formula	symmetry	system	method	remark	result	observed
monoclinic Sn2Ge2SSeTe2	Pm	-	rev-vdW-DF2	-	lattice constant a 4.623 Å; lattice constant b 4.126 Å; lattice constant c 11.44 Å; density 5.701 g/cm³; mean distance to the nearest neighbour 2.714 Å; β of the conventional cell 90.25 °	-
tetragonal HfZr2NbO8	P-4m2	-3% biaxial strain parallel to (110)	GGA-PBEsol	-	lattice constant a 3.539 Å; lattice constant c 9.915 Å; density 7.790 g/cm³; mean distance to the nearest neighbour 2.063 Å; shortest distance from Zr to its first shell of neighbours 2.072 Å; longest distance from Zr to its first shell of neighbours 2.074 Å	-
rhombohedral InGaO3	R3c	+1.6% biaxial strain parallel to (11-20)	r²SCAN	-	lattice constant a 5.312 Å; lattice constant c 14.04 Å; density 6.851 g/cm³; mean distance to the nearest neighbour 1.983 Å; shortest distance from In to its first shell of neighbours 2.115 Å; longest distance from In to its first shell of neighbours 2.270 Å	-
hexagonal IrCo	P6_3/mmc	+2.4% biaxial strain parallel to (0001)	GGA-PBE	not the ground state	lattice constant a 2.732 Å; lattice constant c 8.293 Å; density 15.56 g/cm³; mean distance to the nearest neighbour 2.605 Å; shortest distance from Ir to its first shell of neighbours 2.605 Å; longest distance from Ir to its first shell of neighbours 2.732 Å	-
half-Heusler ErNiSb	F-43m	-	GGA-PBEsol	-	lattice constant a 6.257 Å; density 9.428 g/cm³; mean distance to the nearest neighbour 2.709 Å; shortest distance from Sb to its first shell of neighbours 2.709 Å; longest distance from Sb to its first shell of neighbours 2.709 Å	a = 6.271 Å (diffraction)
tetragonal FeMn3Zn4	P4/mmm	+3% biaxial strain parallel to (001)	GGA-PBEsol	-	lattice constant a 5.438 Å; lattice constant c 3.443 Å; density 7.863 g/cm³; mean distance to the nearest neighbour 2.576 Å; shortest distance from Mn to its first shell of neighbours 2.581 Å; longest distance from Mn to its first shell of neighbours 2.719 Å	-
T′-La438	-	+2% biaxial strain parallel to (001)	GGA-PBE	-	lattice constant a 4.045 Å; lattice constant c 26.04 Å; density 6.702 g/cm³; mean distance to the nearest neighbour 2.188 Å; shortest distance from La to its first shell of neighbours 2.381 Å; longest distance from La to its first shell of neighbours 2.658 Å	unstrained La4Ni3O8 (I4/mmm): a = 3.963, c = 26.037 Å (15 K, neutron powder diffraction)
ZnSiO3	R32	+3% uniaxial strain along [11-20]	GGA-PBEsol	-	lattice constant a 4.894 Å; lattice constant c 12.74 Å; density 5.219 g/cm³; mean distance to the nearest neighbour 1.830 Å; shortest distance from O to its first shell of neighbours 1.761 Å; longest distance from O to its first shell of neighbours 1.964 Å	unstrained ZnSiO3 (ilmenite, R-3): density 5.253 g/cm³ (X-ray density, powder X-ray diffraction)
Pt2Mo-type MoNi2	-	-	GGA-PBEsol	-	lattice constant a 2.590 Å; lattice constant b 3.613 Å; lattice constant c 7.616 Å; density 9.938 g/cm³; mean distance to the nearest neighbour 2.519 Å; shortest distance from Ni to its first shell of neighbours 2.519 Å	-
alpha-sodium metaaluminate	R-3m	+2.4% biaxial strain parallel to (0001)	GGA-PBE	-	lattice constant a 2.969 Å; lattice constant c 15.96 Å; density 3.350 g/cm³; mean distance to the nearest neighbour 2.085 Å; shortest distance from O to its first shell of neighbours 1.984 Å; longest distance from O to its first shell of neighbours 1.984 Å	NaAlO2 (α-NaFeO2 type, R-3m): a = 2.868, c = 15.88 Å (high-pressure form, synthesised at 110 kbar and 900 C), density 3.61 g/cm³ (high-pressure form, synthesised at 110 kbar and 900 C)
trigonal ScInGaN3	P3m1	-	GGA-PBE	-	lattice constant a 3.428 Å; lattice constant c 8.355 Å; density 5.302 g/cm³; mean distance to the nearest neighbour 2.048 Å; shortest distance from In to its first shell of neighbours 2.137 Å; longest distance from In to its first shell of neighbours 2.192 Å	-
orthorhombic SiSe2	Ibam	+1.5% biaxial strain in the (001) plane	r2SCAN+D3(BJ)	-	lattice constant a 6.033 Å; lattice constant b 9.816 Å; lattice constant c 5.836 Å; density 3.575 g/cm³; mean distance to the nearest neighbour 2.281 Å; shortest distance from Si to its first shell of neighbours 2.281 Å	SiSe2 (Ibam): a = 5.76, b = 6.03, c = 9.76 Å (diffraction, on the paper's own axes); unstrained SiSe2 (Ibam): density 3.65 g/cm³
rhombohedral Li2BiNbO6	R-3	-	GGA-PBE	-	lattice constant a 5.266 Å; lattice constant c 14.46 Å; density 5.905 g/cm³; mean distance to the nearest neighbour 1.988 Å; shortest distance from Bi to its first shell of neighbours 2.136 Å; longest distance from Bi to its first shell of neighbours 2.136 Å	-
monoclinic ordered Hf0.5Zr0.5Se2	C2/m	+1% biaxial strain parallel to (100)	PBE+D3(BJ)	-	lattice constant a 13.71 Å; lattice constant b 3.769 Å; lattice constant c 6.516 Å; density 6.559 g/cm³; mean distance to the nearest neighbour 2.679 Å; shortest distance from Hf to its first shell of neighbours 2.674 Å	-
Sr2TiHfO6	P4/mmm	at 1.5 GPa	GGA-PBE	-	lattice constant a 4.043 Å; lattice constant c 8.019 Å; density 6.304 g/cm³; mean distance to the nearest neighbour 2.143 Å; shortest distance from Sr to its first shell of neighbours 2.778 Å; longest distance from Sr to its first shell of neighbours 2.918 Å	-
orthorhombic SmCrB4	Pbam	-	GGA-PBE	-	lattice constant a 5.999 Å; lattice constant b 11.60 Å; lattice constant c 3.505 Å	-
NbWO4	Cmmm	-	GGA-PBEsol	-	lattice constant a 6.988 Å; lattice constant b 7.040 Å; lattice constant c 2.764 Å; density 8.321 g/cm³; mean distance to the nearest neighbour 1.992 Å; shortest distance from W to its first shell of neighbours 1.955 Å	-
LaAlO3	Imma	at 1.5 GPa	GGA-PBEsol	-	lattice constant a 5.325 Å; lattice constant b 7.520 Å; lattice constant c 5.349 Å; density 6.633 g/cm³; mean distance to the nearest neighbour 2.006 Å; shortest distance from Al to its first shell of neighbours 1.894 Å	LaAlO3 (rhombohedral perovskite, R-3c) at ambient pressure: density 6.51 g/cm³
monoclinic Na2CuF4	P2_1/c	+2% strain applied along the [010] axis	GGA-PBE	-	lattice constant a 3.343 Å; lattice constant b 9.615 Å; lattice constant c 5.688 Å; density 3.375 g/cm³; mean distance to the nearest neighbour 2.054 Å; shortest distance from Na to its first shell of neighbours 2.319 Å	Na2CuF4 (P21/c): a = 3.267 Å (single crystal, single-crystal X-ray diffraction, on the paper's own axes)
Cd2SnGeO6	R3	+1% biaxial strain in the (0001) plane	GGA-PBE	-	lattice constant a 5.538 Å; lattice constant c 13.54 Å; density 7.093 g/cm³; mean distance to the nearest neighbour 2.023 Å; shortest distance from Ge to its first shell of neighbours 1.933 Å; longest distance from Ge to its first shell of neighbours 1.976 Å	-
orthorhombic AlB2N3	Cmcm	under 2 GPa pressure	rev-vdW-DF2	-	lattice constant a 2.670 Å; lattice constant b 14.36 Å; lattice constant c 6.232 Å; density 2.520 g/cm³; mean distance to the nearest neighbour 1.488 Å; shortest distance from Al to its first shell of neighbours 1.719 Å	-
MgZnF4	Cmmm	-	GGA-PBE	-	lattice constant a 6.702 Å; lattice constant b 6.725 Å; lattice constant c 3.134 Å; density 3.895 g/cm³; mean distance to the nearest neighbour 2.025 Å	-
rhombohedral In2Ga2P3As	R3m	-	r²SCAN	-	lattice constant a 4.046 Å; lattice constant c 39.93 Å; density 4.724 g/cm³; mean distance to the nearest neighbour 2.453 Å; shortest distance from Ga to its first shell of neighbours 2.367 Å; longest distance from Ga to its first shell of neighbours 2.445 Å	-
tetragonal PtGe3Se3Te	P4/mmm	-	r²SCAN	-	lattice constant a 5.593 Å; lattice constant c 5.500 Å; density 7.503 g/cm³; mean distance to the nearest neighbour 2.750 Å; shortest distance from Pt to its first shell of neighbours 2.750 Å; longest distance from Pt to its first shell of neighbours 2.797 Å	-